MnAg3 in P4/mmm, (103) face by r²SCAN -> surface energy per unit area 1.13 J/m^2
TlScSe2 in P63/mmc, temperature: 900, bands: hse06, carriers: electrons, doping: 19 by perturbation theory (r²SCAN) -> electronic contribution to the dielectric constant as entered in AMSET 8.8
Na2NiBeGa4As3 in R3m, spin-orbit: if heavy by r²SCAN -> electrical resistivity of a square nanowire 8 nm wide at 300 K (r2SCAN, with any SOC correction) 32.3 μΩ·cm
MgAl3GeN5 in Pmn21 by DD-r²SCANH with spin-orbit coupling -> theoretical electronic band gap 5.85 eV
Si4BC4P in R3m by HSE06 -> Nv*K* for holes (HSE06) 2.7, smallest eigenvalue of the HSE06 hole effective mass tensor 0.47 mₑ, HSE06 minimum direct VB1–VB2 splitting near the VBM 0.03 eV, assured HSE06 complexity factor for holes 2.7, assured m*_DOS,h (HSE06) 1.37 mₑ
Ni4VO5 in I4/m, temperature: 300 by Boltzmann equation in PET-OMat, on a structure that the potential relaxed and DFT didn't -> mean relative phonon linewidth at 300 K (BTE, machine-learning potential) 3.00 %, ratio of coherences' conductivity κC to total lattice thermal conductivity at 300 K (Boltzmann equation, machine-learned force field) 5.60 %, τ_4ph⁻¹/τ_tot⁻¹ for heat-carrying phonons at T = 300 K (machine-learned potential, Boltzmann equation) 4.5 %, phonon MFP at 50% of cumulative κL at 300 K from the Boltzmann transport equation with an MLIP 42.3 nm
NaLaZn2O4 in P21/c by HSE06 -> theoretical Eg (direct) 3.74 eV
KBa3Mn6Ga2As8 in P-3m1, double counting: fixed, bands: r2scan, kelvin: 600 by r²SCAN+DMFT at 600 K with a fixed double counting -> sensitivity of the electrical resistivity to a factor-of-ten decrease in the assumed scattering rate 18 %, thermoelectric power factor S²σ of the paramagnetic phase at 600 K from DMFT 7.5 μW/(cm K²), paramagnetic-state electron thermal conductivity at 600 K from dynamical mean-field theory 1.3 W/m·K
TaFeAs in F-43m, gap: HSE06, wavelength: 365, period: 100, width: 30, height: 150 by an index that was given by hand (remark: with an index that was given by hand) -> wire-grid polarizer extinction ratio at 365 nm 49.7 dB, transmission of the wire grid at 365 nm 56 %, index of refraction of the film at 365 nm 4.68, optical constant k of the film at 365 nm 3.45
zinc-blende CdSe in F-43m by HSE06 -> formation energy -0.76 eV atom⁻¹; vs observed: CdSe (P63mc): formation enthalpy = -144 kJ/mol (at 298 K, from vapour pressures and emf measurements)
Os8Al4Ge3Si6 in C2/c, (10-1) surface by r²SCAN -> electron work function 4.53 eV
Sc2VMoC4 in R-3m by r²SCAN -> shear modulus G 161 GPa, E 391 GPa
Cd2In6Sn2AsP9 in P2 by HSE06 -> theoretical electronic band gap 1.08 eV
Ba3Bi3TaO12 in R-3m, (10-10) face by r²SCAN -> surface energy per unit area 0.65 J/m^2
UW4C4 in I4/m, (130) face by r²SCAN -> surface energy per unit area 2.30 J/m^2
MoNCl in R3m by HSE06+D3 -> theoretical electronic band gap 0.00 eV
Zr4TiSnO12 in P21, (100) surface by r²SCAN -> surface energy per unit area 1.35 J/m^2
Li5AgIn4Al2Te12 in C2 by HSE06 -> theoretical Eg (direct) 2.28 eV
SrSc2Se4 in P2/m by r²SCAN+rVV10 -> κ_lat along the a axis at 300 K from the phonon Boltzmann equation in r2SCAN 4.42 W/m·K, b-axis lattice thermal conductivity at 300 K from the Boltzmann transport equation with r2SCAN 5.65 W/m·K, lattice thermal conductivity along the c axis at 300 K (BTE, r2SCAN) 3.12 W/m·K, phonon MFP at 50% of cumulative κL at 300 K from the Boltzmann transport equation with r2SCAN 21.0 nm, direction-averaged phonon thermal conductivity of the isotopically pure crystal at 300 K from the Boltzmann transport equation with r2SCAN 4.36 W/m·K, τ_4ph⁻¹/τ_tot⁻¹ for heat-carrying modes (r2SCAN-BTE, T = 300 K) 5.0 %
Ni(ClO3)2 in Pa-3 by r²SCAN+U -> largest site-resolved magnetic moment 1.73 μ_B, Js 0.00 T, energy advantage of parallel spin alignment over the best alternative arrangement -13 meV per magnetic atom
BaZnSb2 in I4/mmm by r²SCAN+rVV10 -> formation energy -0.75 eV atom⁻¹
Sc15Ru20In4Ga in I4/m, (101) surface by r²SCAN -> surface energy per unit area 1.87 J/m^2
Cu2BeTiSe4 in P-42m by r²SCAN -> shear modulus G 27 GPa, E 65 GPa
Pb2HfSnO6 in R3 by HSE06 -> theoretical Eg (direct) 4.36 eV
Cu3O4 in Cmmm by r²SCAN+U -> largest site-resolved magnetic moment 0.33 μ_B, Js 0.13 T, magnitude of the spin polarisation P at the Fermi energy 100 %, energy advantage of parallel spin alignment over the best alternative arrangement 5 meV per magnetic atom
MgVO3 in P-1, temperature: 600 by Boltzmann equation in r²SCAN+U (remark: without scattering by spins) -> isotropically averaged lattice contribution to the thermal conductivity at 600 K (DFT+U, r2SCAN functional) 5.60 W/m·K, minimum over directions of the lattice thermal conductivity κl at 600 K from Boltzmann transport using r2SCAN with a Hubbard U correction 5.20 W/m·K, ratio of κph along the most conductive direction to that along the least conductive (600 K, Boltzmann equation, r²SCAN+U) 1.20
PtTiO4 in Cmmm, temperature: 300 by Boltzmann equation in r²SCAN+U -> directionally averaged κL at 300 K (BTE, r2SCAN+U) 29.35 W/m·K, minimum over directions of the lattice thermal conductivity κl at 300 K from Boltzmann transport using r2SCAN with a Hubbard U correction 19.48 W/m·K, ratio of κph along the most conductive direction to that along the least conductive (300 K, Boltzmann equation, r²SCAN+U) 2.50, average phonon linewidth-to-frequency ratio at 300 K from the Boltzmann transport equation with r2SCAN+U 1.80 %, proportion of κ_lat due to intermode phonon tunnelling at 300 K (Boltzmann transport, r²SCAN+U) 1.32 %
CaPo in Fm-3m by HSE06 -> theoretical Eg (direct) 2.41 eV, theoretical band gap with SOC 1.26 eV, crystal density 5.92 g/cc, formation energy ΔEcp relative to the most competing phases -453 meV/atom; vs observed: density = 6.04 g/cm³ (halite type)
rock-salt CrN, (121) face by r²SCAN -> surface energy per unit area 2.76 J/m^2
AcP in Fm-3m, temperature: 600, bands: hse06, carriers: electrons, doping: 19 by AMSET without the carriers' screening of phonons (r²SCAN's bands fitted to HSE06's, with spin-orbit coupling) -> AMSET-calculated electron mobility μe at 600 K 79 cm²/(V s), electron drift mobility along the second-best axis at T = 600 K from AMSET 79 cm²/(V s), fraction of electron scattering due to polar phonons in the pure crystal at 600 K 96 %, Fröhlich scattering rate for electrons in the pristine material at 600 K 100.2 per ps, electron mobility at n = 10¹⁹ cm⁻³ and 600 K (AMSET) 73 cm²/(V s), AMSET n-type conductivity at 600 K for n = 10¹⁹ cm⁻³ 118 S/cm
WRhPd in Imm2 by r²SCAN -> crystal density 14.93 g/cc, E_coh 5.96 eV atom⁻¹, density of states at the Fermi level 0.58 per eV per atom
Li10Ca9La6Mg4Au16Te15 in P4/mmm by r²SCAN -> shear modulus G 25 GPa, E 65 GPa